Simulation summary

| Compound | Space group | Functional | Remark | Result | measured |
|---|---|---|---|---|---|
| rock-salt HfC | - | SCAN | - | lattice parameter a 4.621 Å | a = 4.648 Å (B1) |
| antigorite m = 17 (Mg₄₈Si₃₄O₁₄₇H₆₂) | - | PBE0 | - | lattice parameter a 7.347 Å; b-axis lattice constant 9.245 Å; length of lattice vector c 43.458 Å; β angle 91.30 ° | - |
| V6O13 | C2/m | vdW-DF2 | - | lattice parameter a 12.160 Å; b-axis lattice constant 3.715 Å; length of lattice vector c 10.477 Å; β angle 100.77 ° | a = 11.922, b = 3.68, c = 10.138 Å (on the paper's own axes) |
| monoclinic CrCl₃ | - | vdW-DF2 | - | lattice parameter a 6.153 Å; b-axis lattice constant 10.647 Å; length of lattice vector c 6.234 Å; β angle 108.70 ° | a = 5.96, b = 10.319, c = 6.116 Å (monoclinic, powder, 293 K, neutron diffraction, on the paper's own axes) |
| CaC₂ | I4/mmm | revPBE | - | lattice parameter a 3.946 Å; length of lattice vector c 6.433 Å | a = 3.87, c = 6.37 Å (C11 tetragonal) |
| pyrophanite (TiMnO₃) | - | BLYP | - | lattice parameter a 5.183 Å; length of lattice vector c 14.507 Å | a = 5.155, c = 14.18 Å (pyrophanite, ilmenite type, 298 K, X-ray diffraction) |
| antifluorite Li2S | Fm-3m | PBE0 | - | lattice parameter a 5.674 Å | a = 5.71 Å (fluorite, X-ray diffraction) |
| B2 TiRu | Pm-3m | SCAN | - | lattice parameter a 3.057 Å | a = 3.067 Å (B2) |
| gamma'-MoC | P6₃/mmc | revPBE | - | lattice parameter a 3.021 Å; length of lattice vector c 10.725 Å | a = 2.932, c = 10.97 Å (γ', TiAs type, 298 K) |
| ZnY₂BaO₅ | Pnma | PBE+D3 | - | lattice parameter a 12.320 Å; b-axis lattice constant 5.707 Å; length of lattice vector c 7.074 Å | a = 7.07, b = 12.337, c = 5.709 Å (orthorhombic green phase (BaY2CuO5 type), (Pbnm setting, x-ray powder Rietveld refinement, on the paper's own axes) |
| CsCl-type CuSc | - | LAK | - | lattice parameter a 3.282 Å | a = 3.257 Å (experimental lattice constant quoted from earlier work) |
| PbAg₇P₃S₁₂ | P2₁/c | DFT-PBE | it relaxed far from the starting structure | lattice parameter a 11.002 Å; b-axis lattice constant 10.140 Å; length of lattice vector c 21.757 Å | - |
| Au₂Sc | I4/mmm | DFT-PBEsol | - | lattice parameter a 3.509 Å; length of lattice vector c 8.689 Å | a = 3.508, c = 8.725 Å (MoSi2 type) |
| cubic perovskite IrBaO₃ | - | r²SCAN+rVV10 | - | lattice parameter a 4.012 Å | a = 4.101 Å (diffraction) |
| Re₂O₇ | P2₁2₁2₁ | DFT-HSE06 | it relaxed far from the starting structure | lattice parameter a 5.537 Å; b-axis lattice constant 12.934 Å; length of lattice vector c 16.411 Å | a = 5.448, b = 12.508, c = 15.196 Å (diffraction, on the paper's own axes) |
| Cd4As2Br3 | Pa-3 | r²SCAN+D4 | - | lattice parameter a 12.667 Å | a = 12.625 Å (150 K, diffraction) |
| B27 TiSi | - | PBE+D3 | - | lattice parameter a 6.424 Å; b-axis lattice constant 3.603 Å; length of lattice vector c 4.945 Å | a = 6.55, b = 3.64, c = 4.99 Å (published cell of synthetic TiSi, on the paper's own axes) |
| PtHg | P4/mmm | PBE0 | - | lattice parameter a 3.005 Å; length of lattice vector c 3.888 Å | a = 2.971, c = 3.825 Å (diffraction) |
| GaF3 | R-3c | HSEsol | - | lattice parameter a 4.991 Å; length of lattice vector c 12.984 Å | a = 5.012, c = 12.99 Å (293 K, diffraction) |
| hexagonal InYO₃ | P6₃cm | revPBE | - | lattice parameter a 6.387 Å; length of lattice vector c 12.433 Å | a = 6.26, c = 12.249 Å (hexagonal YMnO3 type) |
| BGO (Bi₄Ge₃O₁₂) | - | r²SCAN+rVV10 | - | lattice parameter a 10.467 Å | a = 10.52 Å |
| AuLa | Pnma | revTPSS | - | lattice parameter a 7.545 Å; b-axis lattice constant 4.829 Å; length of lattice vector c 5.907 Å | a = 7.605 Å (single crystal, 295 K, single-crystal X-ray diffraction, on the paper's own axes) |
| Cs₄GeP₄Se₁₂ | Pca2₁ | DFT-PBE | it relaxed far from the starting structure | lattice parameter a 15.420 Å; b-axis lattice constant 7.792 Å; length of lattice vector c 25.419 Å | a = 14.327, b = 7.62, c = 24.63 Å (293 K, diffraction, on the paper's own axes) |
| NaH | Fm-3m | rev-vdW-DF2 | - | lattice parameter a 4.811 Å | a = 4.88 Å (rock salt, X-ray diffraction) |